Simulation summary

We ran r²SCAN on CsVOBr2Cl2 [No. 5] (remark: doubtful) and found that its direction-averaged hole mass m_h (harmonic mean) is 2.607 m_0.
When ScPd2Cu [No. 123] is calculated with BEEF-vdW, the electronic DOS in a window of about ±0.2 eV centered on the Fermi energy is 0.436 states/eV per atom and the ⟨v_F⟩ is 2.404 10⁵ m/s.
We ran r²SCAN on CsLaS2O8 [No. 164] (remark: without LO-TO splitting) and found that its highest-frequency Γ mode without LO–TO splitting is 1280 1/cm.
We ran PBEsol on AlNbO4 [No. 30] (uniaxial [100] strain of +0.8%) and found that its calculated smallest direct gap is 3.355 eV.
We ran r²SCAN on ordered In0.5Ga0.5As0.5Sb0.5 [No. 25] (uniaxial [100] strain of -1.5%) and found that its elastic strain energy is 1.631 meV atom⁻¹ and its tension-positive uniaxial stress is -1.228 GPa.
We ran HSE06 on ordered LiIn0.5Ga0.5Te2 [No. 82] and found that its average volume per atom is 31.6 Å³ per atom.
When Ga2Al5P4Sb3 [No. 160] (biaxially strained by +4.5% in the (11-20) plane) is calculated with r²SCAN, the elastic strain energy is 43.05 meV atom⁻¹ and the ⟨σ_∥⟩ (tension positive) is 6.002 GPa.
We ran r²SCAN on Co3AlNi2 [No. 156] and found that its density ρ is 7.981 g/cm^3, its mean nearest-neighbour (NN) spacing is 2.443 Å, its unit cell dimension a is 2.550 Å, its unit-cell parameter c is 11.87 Å and its average Co-site bond length (12 nearest neighbors) is 2.504 Å.
When Ga2BiSbO8 [No. 65] is calculated with r²SCAN, the average volume per atom is 11.2 Å³ per atom.
We ran PET-MAD-S 1.6 (machine-learned potential) on tetragonal perovskite KNbO3 (uniaxial [001] strain of -1.5%) (remark: without LO-TO splitting) and found that its highest-frequency Γ mode without LO–TO splitting is 582 1/cm. In the lab, unstrained KNbO3 (orthorhombic perovskite, Amm2) shows a highest zone-centre phonon of 600 cm⁻¹ (ceramic, 300 K, Raman).
When InGa2P2As [No. 119] is calculated with PBEsol (remark: without LO-TO splitting), the highest-frequency Γ mode without LO–TO splitting is 347 1/cm.
When Rb2Li2SeTe [P4mm] is calculated with MS-PBEl, the calculated smallest direct gap is 2.841 eV.
We ran PBEsol on ordered YSc0.5In0.5N2 [No. 65] (-3% strain along [010], no Poisson relaxation) and found that its min. optical phonon freq. at Γ (imag. as negative) is 84.41 1/cm.
When Ga4BAs5 [No. 119] is calculated with EV93, the calculated band gap E_g is 0.78 eV.
When NaLi2SbBr6 [No. 148] is calculated with r2SCAN+D3(BJ)-ATM, the average volume per atom is 27.8 Å³ per atom.
When Rb2YbCl4 [No. 139] is calculated with PBEsol, the electron effective mass m* is 0.41 m_0.